Simulation summary

formula	symmetry	theory	remark	computed electronic band gap [eV]	expt.
monoclinic B$_{72}$Mg$_{35}$Th	Cm	r2SCAN	-	0.0	-
monoclinic B$_{2}$O$_{6}$S	Cc	HSE06	-	8.6	-
Mg2PdGeO6	R3	HSE06	-	3.8	-
cubic AlHo$_{4}$Ir	F$\bar{4}$3m	r2SCAN	4f levels left out	0.0	-
monoclinic Al$_{2}$Te$_{5}$	C2/m	rev-vdW-DF2	-	0.8	-
rhombohedral CaCdHf$_{2}$O$_{6}$	R$\bar{3}$	r2SCAN	-	4.2	-
Ra2MgWO6	Fm-3m	HSE06	-	4.4	-
HgZn4SeS4	I-4	HSE06	-	2.4	-
Ca4Lu2O7	R-3m	r2SCAN	-	4.1	-
niobium trisulfide-I	-	HSE06	-	1.1	band gap = 1.0 eV (photoconduction edge)
orthorhombic La$_{2}$STe$_{2}$	Cmc2$_{1}$	r2SCANh	-	2.1	-
tetragonal PdSe$_{2}$Zn	P4$_{2}$/mmc	HSE06	-	0.8	-